tetragonal LuY2Cu (space group P4/mmm), lattice parameters set to LaY2Cu values by PBEsol => calculated band gap 0.00 eV
dhcp Pd (space group P63/mmc) by MEAM (force field) => volume 14.7 Å³/atom; vs expt.: Pd (Fm-3m): volume 14.75 Å³/atom (diffraction)